We ran PBE on skutterudite LaOs4Sb12 and found that its vL is 4.28 km/s, its S-wave velocity VS is 2.40 km/s and its θ_Debye is 271 K. Experiment gives it a Debye temperature of 270 K (single crystal, calorimetric, relaxation calorimetry).